With r2SCAN, we obtain for hexagonal Mo3CrRh12 (P-6m2, no. 187) an energy of formation of -0.23 eV/atom.
Calculations on monoclinic SiTeSe (C2/c, no. 15) with r2SCAN+rVV10 yield a density of 4.35 g/cm³, an energy above competing phases of 4 meV/atom and a cohesive energy of 3.63 eV/atom.
Calculations on triclinic La2Fe2GaGe2Si (P1, no. 1) with r2SCAN yield a density of 6.64 g/cm³, a cohesive energy of 4.65 eV/atom and a states at Fermi level of 0.434 per eV per atom.
With r2SCAN+U, we obtain for Cs3FeI4F (Cm) (remark: the magnetic order is undecided) a net moment of 0.44 μB/atom.
With HSE06, we obtain for monoclinic Cu3NiO5 (C2/c, no. 15) a largest atomic moment of 1.70 μB, a magnetisation of 0.12 T and a lead of parallel spins over the best other order of -2 meV per magnetic atom.
Calculations on monoclinic ZnBe4Te5 (C2, no. 5) with r2SCAN+rVV10 yield a density of 5.23 g/cm³, an energy above competing phases of 9 meV/atom and a cohesive energy of 3.44 eV/atom.
Calculations on monoclinic Ba3Y2P4 (P21/m, no. 11) with r2SCAN yield an energy of formation of -1.42 eV/atom.
With r2SCAN+U, we obtain for monoclinic TiVO4 (C2/m, no. 12) a density of 4.42 g/cm³ and an energy above competing phases of 24 meV/atom.
Calculations on Ti3CrGe8 (C222) with PBEsol yield a volume of 15.1 Å³/atom.
With r2SCAN, we obtain for cubic CoSe2 a bulk modulus of 92 GPa.
Calculations on trigonal PbGe2O6 (P321, no. 150) with r2SCAN yield a bulk modulus of 202 GPa.
With r2SCAN, we obtain for Zn2TiMoN4 (Pc) a net moment of 0.00 μB/atom.
Calculations on monoclinic CaY2HfSe6 (C2, no. 5) with r2SCAN yield an energy of formation of -2.02 eV/atom.
With r2SCAN+U, we obtain for Fe3CrO6 (Cm) a gain of a spin spiral over the lowest collinear order of 8.9 meV per magnetic atom, a twist of the spin spiral of 311 ° per nm and a period of the spin spiral of 12 Å.
With r2SCAN+U, we obtain for clinopyroxene SrMnGe2O6 a bulk modulus of 102 GPa.
With HSE06, we obtain for orthorhombic Ag3VO4 (Pnma, no. 62) a calculated band gap of 2.35 eV.
Calculations on K2TiO3 (Cmcm) with r2SCAN+rVV10 yield a shear modulus of 30 GPa and a Young's modulus of 77 GPa.
With r2SCAN, we obtain for the tetragonal Ta3W (110) surface (P4/mmm, no. 123) a surface energy of 2.76 J/m2.
Calculations on triclinic TeSeO (P1, no. 1) with r2SCAN+rVV10 yield a volume of 23.2 Å³/atom.
Calculations on CrAs (P63/mmc) (double counting: fixed, bands: pbesol, kelvin: 600) with PBEsol+DMFT at 600 K with a fixed double counting, paramagnetic yield a paramagnet's gap by DMFT of 0.0 eV, a lasting local moment by DMFT of 2.94 μB and an instantaneous local moment by DMFT of 3.27 μB. Measurements on CrAs (Pnma) find a band gap of 0 eV (a metal, no gap).
Calculations on orthorhombic FeBi3 (Pnma, no. 62) with r2SCAN+rVV10 yield an energy of formation of 0.17 eV/atom.
Calculations on monoclinic In2MoO5 (Cc, no. 9) with r2SCAN yield a density of 6.82 g/cm³, an energy above competing phases of 101 meV/atom and a cohesive energy of 4.93 eV/atom.
With r2SCAN, we obtain for the trigonal ZrTiVMn3 (0001) surface (P-3m1, no. 164) a work function of 3.26 eV.
Calculations on Nb3CrMn2Si3 (Amm2) with r2SCAN yield a largest atomic moment of 2.97 μB, a magnetisation of 0.00 T, a size of the spin polarisation at Fermi level of 0.00 % and a lead of parallel spins over the best other order of -32 meV per magnetic atom.
Calculations on Ca3CrO4 (Pmmm) with r2SCAN yield a lead of parallel spins over the best other order of -322 meV per magnetic atom.
Calculations on orthorhombic FeAlSb (Ima2, no. 46) with r2SCAN+rVV10 yield an energy of formation of -0.04 eV/atom.
Calculations on tetragonal V5Fe10Ga4Ge (I4/m, no. 87) with r2SCAN yield a volume of 12.1 Å³/atom.
With r2SCAN, we obtain for trigonal Na2Fe2Ru2O9 (P-3c1, no. 165) a density of 5.21 g/cm³, an energy above competing phases of 104 meV/atom and a cohesive energy of 4.71 eV/atom.
Calculations on monoclinic NbVF6 (P2/c, no. 13) with r2SCAN+U yield a density of 3.66 g/cm³ and a states at Fermi level of 0.148 per eV per atom.
Calculations on orthorhombic ScW4B (Cmcm, no. 63) with r2SCAN yield a volume of 14.8 Å³/atom.
With r2SCAN+rVV10, we obtain for orthorhombic Ag2Ge2RuS5 (Amm2, no. 38) a volume of 19.4 Å³/atom.
With the learned potential PET-OMATPES, at its own relaxed structure and not DFT's, we obtain for trigonal CuNiTe2 (P-3m1, no. 164) a volume in a learned potential, at its own relaxed structure of 19.38 Å³ per atom, a formation energy in a learned potential, at its own relaxed structures of -0.088 eV per atom and an energy above rivals in a learned potential, at its own relaxed structures of 95 meV per atom.